Calculated properties

1. Ba2GdInSe5 (#36): HSEsol (remark: in its own antiferromagnetic order) total magnetic moment per atom 0.0 Bohr magnetons per atom
2. tetragonal scheelite bismuth orthovanadate: r2SCAN+rVV10 length of lattice vector a 5.107 Å, length of lattice vector c 11.564 Å; vs lab value: a = 5.147, c = 11.722 Å (tetragonal scheelite type)
3. K2NiF4-type distrontium ruthenate: revTPSS length of lattice vector a 3.869 Å, length of lattice vector c 12.759 Å; vs lab value: a = 3.87, c = 12.74 Å
4. siderite (ferrous carbonate) (#167): PBE0 computed band gap 4.6 eV
5. hcp Hf (P63/mmc): PBEsol, at 300 K with vibrations, on the crystal relaxed again in that average volume per atom 22 Å³/atom; vs lab value: volume = 22.35 Å³/atom (diffraction)
6. defect chalcopyrite zinc gallium selenide, at the r2SCAN geometry: QSGW with the vertex computed band gap 3.1 eV; vs lab value: band gap = 2.2 eV (defect chalcopyrite, 298 K, approximate)
7. C49 zirconium disilicide: HSE06+D3 formation energy -0.8 eV atom⁻¹; vs lab value: formation enthalpy = -159.5 kJ/mol (orthorhombic)
8. dicalcium cuprate (#71): rVV10 average volume per atom 13 Å³/atom; vs lab value: volume = 12.56 Å³/atom (diffraction)
9. ceria (cerium(IV) oxide): DFT-PBEsol G (polycrystalline average) 80.1 GPa, Young's modulus (isotropic average) 211 GPa, Poisson's ratio (polycrystalline average) 0.317, elastic stiffness constant C11 358 GPa, elastic stiffness constant C12 109 GPa, elastic stiffness constant C13 109 GPa; vs lab value: shear modulus = 82.7 GPa (cubic fluorite, ceramic, ultrasonic shear sound speed and XRD density), Young's modulus = 200 GPa (ceramic, 297 K), Poisson's ratio = 0.311 (cubic), C11 = 403 GPa (fluorite, single crystal, 298 K), C12 = 105 GPa (Brillouin scattering)
10. disodium octaborate (#14): DFT-r2SCAN crystal cohesive energy 6.39 eV atom⁻¹
11. Na2MnGe2Se6 (#140): AM05 (remark: in its own antiferromagnetic order) total magnetic moment per atom 0.0 Bohr magnetons per atom
12. potassium triborate (#14): PBE+D3 length of lattice vector a 9.328 Å, b 6.682 Å, length of lattice vector c 21.151 Å, β angle 94.51 degrees
13. cubic cobalt diselenide (#205): r2SCANh length of lattice vector a 5.918 Å; vs lab value: a = 5.859 Å
14. Au (Fm-3m): HSE06+D3 G (polycrystalline average) 32.6 GPa, Young's modulus (isotropic average) 92.3 GPa, Poisson's ratio (polycrystalline average) 0.415, elastic stiffness constant C11 204 GPa, elastic stiffness constant C12 170 GPa, elastic stiffness constant C13 170 GPa; vs lab value: shear modulus = 27 GPa (approximate value), Young's modulus = 79 GPa (annealed), Poisson's ratio = 0.44 (fcc), C11 = 186 GPa (single crystal, 298 K, adiabatic), C12 = 157 GPa (fcc)
15. CrB-type niobium monoboride (#63): LAK longitudinal velocity of sound 8.51 km/s, transverse sound velocity 5.27 km/s, T_Debye 761 K; vs lab value: Debye temperature = 566 K (calorimetric, traces of Nb3B2, low-temperature specific heat)
16. bismuth telluride chloride (#186): RPBE average volume per atom 44 Å³/atom
17. CaMn2O4 marokite: HSEsol (remark: in its own antiferromagnetic order) total magnetic moment per atom 0.0 Bohr magnetons per atom
18. sodium sulphite (#147): DFT-PBEsol formation energy -1.7 eV atom⁻¹; vs lab value: formation enthalpy = -1100.8 kJ/mol (298 K)
19. RhSb3 (Im-3): vdW-DF-cx average volume per atom 25 Å³/atom; vs lab value: volume = 24.59 Å³/atom (diffraction)
20. portlandite (hydrated lime): DFT-PBEsol (remark: without LO-TO splitting) ω_max(Γ) 3660 1/cm; vs lab value: highest zone-centre phonon = 3620 cm⁻¹ (Raman spectroscopy)
21. monoclinic copper germanium sulfide: DFT-HSE06 length of lattice vector a 6.461 Å, b 11.328 Å, length of lattice vector c 6.449 Å, β angle 108.50 degrees; vs lab value: a = 5.3 Å (on the paper's own axes)
22. omeiite (OsAs2) (Pnnm): BEEF-vdW formation energy -0.1 eV atom⁻¹
23. PbBiO2Cl (Cmcm): DFT-HSE06 computed band gap 3.1 eV; vs lab value: optical gap = 2.45 eV (at an unstated temperature, by diffuse reflectance, on a powder)
24. hexagonal Sc3In: DFT-PBEsol total magnetic moment per atom 0.3 Bohr magnetons per atom; vs lab value: saturation moment per atom = 0.038 μB (approximate)